V6FePt (Pm-3) was studied in PBE, where its mean density of states in a window of roughly ±0.2 eV centred on EF equals 0.745 states/eV per atom.
monoclinic NiP2 (C2/c) was studied in PBE, where its incompressibility equals 108 GPa.
Within PBE, HfTi2N3 (Immm) is found to have a mean density of states in a window of roughly ±0.2 eV centred on EF of 0.404 states/eV per atom.
Within PBE+U, Eu6Ag6As17 (I-43m) is found to have a unit cell dimension a of 11.27 Å.
Within LDA, ordered Sn0.5Si0.5O2 (I-4m2) is found to have a direction-averaged hole mass mh (harmonic mean) of 2.755 m0, a G_Hill of 71.81 GPa, an E_Hill of 192.3 GPa, an elastic constant C11 of 312.9 GPa and an elastic constant C12 of 126.4 GPa.
Within PBEsol, In2PbP2 (Cmcm) (-0.8% uniaxial strain along [100]) is found to have a unit cell dimension a of 3.199 Å, a lattice constant b of 13.34 Å, a c of 11.30 Å, a theoretical density of 6.869 g/cm^3, a mean nearest-neighbour (NN) spacing of 2.570 Å and a minimum first-shell coordination distance d_min of In of 2.638 Å.
Within PBE, NiFe (I4_1/amd) is found to have a V/N of 11 Å³/atom. As measured, NiFe (P4/mmm) has a volume of 11.49 Å³/atom (diffraction).
TiWCN (R3m) (at 3 GPa) was studied in r2SCAN, where its ΔV/V equals -0.928 %.
delta′-NbN was studied in PBEsol, where its unit cell dimension a equals 2.903 Å, its c equals 5.817 Å, its theoretical density equals 8.365 g/cm^3 and its mean nearest-neighbour (NN) spacing equals 2.219 Å. As measured, it has a = 2.968, c = 5.548 Å (hexagonal). As measured, NbN (hexagonal) has a density of 8.4 g/cm³.
Within SevenNet-0 (machine-learned potential), ScRuCd2 (Fm-3m) is found to have a lowest optical phonon frequency at Γ (imaginary shown as negative) of 42.16 cm^-1.
Within PBEsol, AgIn3 (I4/mmm) (+2% biaxial strain in the (001) plane) is found to have a strain component in the direction normal to (001) of -1.524 %.
NbWMo2S8 (Pmm2) (+1.6% uniaxial strain along [100]) was studied in rev-vdW-DF2, where its mean density of states in a window of roughly ±0.4 eV centred on EF equals 0.298 states/eV per atom, its E_strain equals 2.622 meV/atom and its axial stress under uniaxial loading (tensile positive) equals 3.041 GPa.
Within MACE-MPA-0 (machine-learned potential), In2Ga2PAs3 (R3m) is found to have a V/N of 26 Å³/atom.
TaWMo3P5 (P3m1) was studied in PET-MAD-S 1.6 (machine-learned potential), where its lowest optical phonon frequency at Γ (imaginary shown as negative) equals 80.80 cm^-1.
K3ClI2 (P-3m1) (+2.4% biaxial strain in the (11-20) plane, other dimensions held) was studied in PBE0, where its calculated bandgap energy equals 5.3 eV.
Within PBE+D3(BJ), AgH4GaO4 (P2/m) (at 1 GPa) (remark: doubtful: the differences between the cells may be largely numerical noise or rounding) is found to have an electron effective mass m* of 0.37 m0.
LiBiSn2O6 (P4/mmm) was studied in PBEsol (remark: doubtful: it includes the strain energy of another functional's geometry), where its ΔEf equals -1.5 eV atom⁻¹.
Within MACE-MPA-0 (machine-learned potential), ordered Ga0.5Al0.5 (R-3m) (+3% biaxial strain in the (10-10) plane) is found to have an E_strain of 6.789 meV/atom and a direction-averaged in-plane stress σip (positive for tension) of 1.954 GPa.
TaMoPt2Se8 (P-6m2) (+1.6% uniaxial strain along [1-100], other dimensions held) was studied in r2SCAN+rVV10, where its mean density of states in a window of roughly ±0.4 eV centred on EF equals 0.521 states/eV per atom, its E_strain equals 1.936 meV/atom and its axial stress under uniaxial loading (tensile positive) equals 1.873 GPa.
Within r2SCAN, Pb2MoO5 (C2/m) (+1% uniaxial strain along [010]) (remark: doubtful) is found to have an electron effective mass m* of 1.08 m0.
Within vdW-DF2, MgCd5Se3Te3 (P3m1) is found to have a calculated lowest direct bandgap of 0.336 eV.
Ge5Si (P3m1) was studied in GW (G0W0@PBE) (remark: doubtful: the step to a band edge, which was taken from another method's bands, may not hold here), where its calculated lowest direct bandgap equals 0.981 eV.
Within HSE06, K2Zn6O7 (P4_2/mnm) (+1.5% biaxial strain in the (100) plane) is found to have a calculated bandgap energy of 2.5 eV.
Ga2SbBr (P-6m2) was studied in rev-vdW-DF2, where its mean density of states in a window of roughly ±0.2 eV centred on EF equals 0.226 states/eV per atom.